Computed values

CaMnS2O8 [C2/m, No. 12], at the lattice parameters of CaCoS2O8 by AM05+U+SOC => magnetic moment 0.4 μB per atom
Ga4As2PSb [I-4] by GFN1-xTB (tight binding) => bulk modulus K 60 GPa
AgZnPO4 [I-4, No. 82], -0.8% isotropic strain within the (001) plane by r2SCAN meta-GGA => strain energy 0.297 meV/atom, average in-plane stress (tensile positive) -0.415 GPa
HfAlS [P4/nmm, No. 129] by PET-OMAD-S (machine-learned potential) => elastic tensor component C44 58.66 GPa, Poisson's ratio (Hill) 0.365
Ti3Sn [Pm-3m, No. 221], uniaxial strain ∥ [111]: +0.5% by r2SCAN meta-GGA => average DOS within approximately ±0.2 eV of the Fermi level 1.219 states/eV per atom, strain energy 0.321 meV/atom, uniaxial stress (tension positive) 1.129 GPa
Sc4InB2S [P-6m2, No. 187] by LAK => average volume per atom 19 Å^3/atom
NaFePb2O6 [R3, No. 146] by rev-vdW-DF2+U => magnetic moment 0.3 μB per atom
In3AlTe6 [R3] by DFT (PBEsol) (remark: without LO-TO splitting) => ω_max(Γ) 233 1/cm
CdHg2S3 [Cc, No. 9] by PET-OMat-S (machine-learned potential) (remark: without LO-TO splitting) => ω_max(Γ) 274 1/cm
tetragonal Fe2B [I4/mcm, No. 140] by DFT (PBEsol) (remark: without LO-TO splitting) => ω_max(Γ) 584 1/cm
BaRhGa [P4/nmm, No. 129] by MACE-MPA-0 (machine-learned potential) (remark: doubtful: it relaxed to a cell whose proportions differ from the given one's by over 8%) => average volume per atom 29 Å^3/atom
CsSiH3 [P21/m] by PET-OMAD-S (machine-learned potential) => average volume per atom 19 Å^3/atom
Ca2Zn3STe4 [R3m, No. 160] by r2SCAN-L => directionally averaged hole effective mass (harmonic mean) 0.396 m₀
delafossite AgAlO2 [R-3m] by PBEsol+D3 => average volume per atom 11 Å^3/atom; vs experiment: AgAlO2 (P63/mmc): volume 11.09 Å³/atom (diffraction)
ZnTiN2 [I-42d, No. 122] by PET-MAD-S 1.6 (machine-learned potential) => lowest zone-center optical phonon frequency (negative if imaginary) 166.3 1/cm
NiCu2 [I4/mmm], on the lattice of NiAu2 by HSE06 hybrid DFT => computed E_g 0.0 eV
CdCuVO4 [Cm, No. 8] by PET-OMat-S (machine-learned potential) (remark: without LO-TO splitting) => ω_max(Γ) 746 1/cm
ZrIn2Ga [P4/mmm] by HSE12s => average DOS within approximately ±0.2 eV of the Fermi level 0.343 states/eV per atom, ⟨v_F⟩ 7.035 10⁵ m/s
W2Ru2CN [Pm] by HSE06 hybrid DFT => average volume per atom 11 Å^3/atom
Mo2AuC [R-3m, No. 166], at the lattice parameters of Nb2AuC by HSE06 hybrid DFT => average DOS within approximately ±0.2 eV of the Fermi level 0.541 states/eV per atom, ⟨v_F⟩ 4.588 10⁵ m/s
ZrTiCuIn [P4mm, No. 99] by rSCAN (remark: doubtful) => ⟨v_F⟩ 2.655 10⁵ m/s
In4Ga2P3As3 [Pmm2, No. 25] by PET-MAD-S 1.6 (machine-learned potential) => lowest zone-center optical phonon frequency (negative if imaginary) 44.76 1/cm, orientation-averaged phonon thermal conductivity at room temperature 17.11 W/m-K, average κ_L at room temperature (isotopically pure) 17.22 W/m-K
Pd6HfSn [Fm-3m, No. 225] by DFT-LDA => bulk modulus K 210 GPa
La3Ga2 [I4/mmm, No. 139], -3% isotropic strain within the (001) plane by r2SCAN meta-GGA (remark: without LO-TO splitting) => ω_max(Γ) 133 1/cm
YTaO4 [P2/c, No. 13], at the lattice parameters of LaTaO4 by r2SCAN meta-GGA => average nearest-neighbor distance ⟨d_NN⟩ 2.016 Å, mean distance between the yttrium site and the 8 closest atoms 2.525 Å
BaRh3Ga2 [P6/mmm, No. 191] by SOGGA => average DOS within approximately ±0.2 eV of the Fermi level 0.450 states/eV per atom
Ga3P2As [Pmm2, No. 25] by DFT (PBEsol) => lowest zone-center optical phonon frequency (negative if imaginary) 62.73 1/cm, orientation-averaged phonon thermal conductivity at room temperature 35.25 W/m-K, average κ_L at room temperature (isotopically pure) 36.10 W/m-K
Na2CdZn3AlGaO8 [P1, No. 1] by r2SCAN meta-GGA (remark: doubtful) => directionally averaged hole effective mass (harmonic mean) 1.141 m₀
In2Ga3BAs6 [Pmm2] by HSE06 hybrid DFT (remark: doubtful: it includes the strain energy of another functional's geometry) => E_f -0.2 eV per atom
LaZnSi [P-6m2] by DFT-LDA => average volume per atom 21 Å^3/atom
CaNi2AgZn2 [P-3m1, No. 164] by AM05 => E_f -0.1 eV per atom
KNaAg2C4N4 [P2/m, No. 10], at 6 GPa by HSE06 hybrid DFT => computed E_g^dir 3.847 eV